First-principles data

With r2SCAN+rVV10, we obtain for tetragonal Be3CdPo4 (I-42m, no. 121) a shear modulus G of 25 GPa and a Young's modulus E of 64 GPa. Calculations on Fe2AlB2 MAB phase (without spin polarization) with DFT (r2SCAN) yield a volume of 8.8 A^3/atom. In experiments on Fe2AlB2 (Cmmm), the volume is 9.28 Å³/atom (diffraction). With hybrid DFT (HSE06), we obtain for NiAl2S4 (P-3m1) a calculated smallest direct band-gap energy E_g,dir of 2.34 eV. Calculations on rhombohedral KYPt4 (R-3m, no. 166) with DFT (r2SCAN) yield a specific surface energy of the easiest face in its most favourable termination of 0.41 J/m^2 and a Φ (lowest-energy face, lowest-energy termination) of 1.53 eV. With DFT (r2SCAN), we obtain for tetragonal Mn4BAs2 (I4/mcm, no. 140) a magnetic moment per atom of 1.74 μ_B/atom. Calculations on cubic Sr2AlSbO6 (Fm-3m, no. 225) with DD-r2SCANH with spin-orbit coupling yield a calculated bandgap of 5.65 eV. With DFT (r2SCAN), we obtain for monoclinic Li5Ag4AuSc6In4O20(130) (C2/m, no. 12) an ionisation energy of 5.26 eV. Calculations on tetragonal CsGdRu4Si2As2 (P4/mmm, no. 123) with DFT (r2SCAN) yield an average surface energy γ_avg of the Wulff particle of 0.72 J/m^2, a proportion of the equilibrium particle surface occupied by the dominant facet type of 68 %, a degree of flatness of the equilibrium particle shape of 4.48, an elongation of the crystal's equilibrium form of 1, a sphericity Ψ of the equilibrium particle shape of 0.66 and a 5 nm particle formation energy of -0.575 eV atom⁻¹. With DFT (r2SCAN), we obtain for an interstitial helium atom (He_i) in tetragonal Y3TaPd12 (P4/mmm, no. 123) a ΔM_tot of the cell on adding one He atom of 0.00 Bohr magnetons. With hybrid DFT (HSE06), we obtain for orthorhombic Pb3Hf2O10 (Pca21, no. 29) a calculated smallest direct band-gap energy E_g,dir of 1.02 eV and a calculated E_gap with SO coupling of 1.04 eV. With DFT (r2SCAN), we obtain for Gd8Si4O19 (P21) a volume of 13.2 A^3/atom. Calculations on monoclinic H6Si2C2O3 (C2, no. 5) with r2SCAN+rVV10 yield a shear modulus G of 11 GPa and a Young's modulus E of 26 GPa. With DFT (r2SCAN), we obtain for rhombohedral CaHf(BO3)2 (R-3, no. 148) a formation energy per atom of -3.20 eV atom⁻¹. With DFT (r2SCAN), we obtain for rhombohedral Sr3Ca3CuNi4O15 (R3, no. 146) an incompressibility of 117 GPa. With DFT (r2SCAN), we obtain for cubic Pm2Ti2O7(110) (Fd-3m, no. 227) a surface energy of 0.99 J/m^2. Calculations on tetragonal Fe4Sn2B (I4/mcm, no. 140) with DFT (r2SCAN) yield a max. atomic moment of 2.57 Bohr magnetons, a magnetic polarization J of 1.18 T, an abs(P(E_F)) of 51 % and a magnetic energy difference ΔE = E_other − E_FM (lowest-energy other order) of 8 meV per magnetic atom. Calculations on hexagonal BaLaMg4Cu18 (P-6m2, no. 187) (compare: mixture) with DFT (LDA) yield a LDA equilibrium volume of 14.09 A^3/atom and an E_f (LDA) of -0.099 eV atom⁻¹. Calculations on tetragonal SrAc2O4 (I-42d, no. 122) with DFT (r2SCAN) yield an incompressibility of 97 GPa. Calculations on Zn3CrO6 (P-421m) with r2SCAN+rVV10 yield a formation energy per atom of -1.66 eV atom⁻¹. With DFT (r2SCAN), we obtain for cubic Ca4Sb3 (I-43d, no. 220) a magnetic moment per atom of 0.00 μ_B/atom. With DFT (r2SCAN), we obtain for the (105) surface of Li2Ga2SiTe2S4 (I-42d) (remark: may be polar) a surface energy of 0.46 J/m^2. Calculations on tetragonal Ca24PdSn3O30(O2) (P4mm, no. 99) with r2SCANh yield a magnetic moment per atom of 0.00 μ_B/atom. With r2SCAN+rVV10, we obtain for orthorhombic Ba3H2Si2O6 (Pmn21, no. 31) a formation energy per atom of -2.59 eV atom⁻¹. Calculations on tetragonal SrBe2As2 (I4/mmm, no. 139) with hybrid DFT (HSE06) yield a calculated smallest direct band-gap energy E_g,dir of 1.40 eV and a calculated E_gap with SO coupling of 1.14 eV.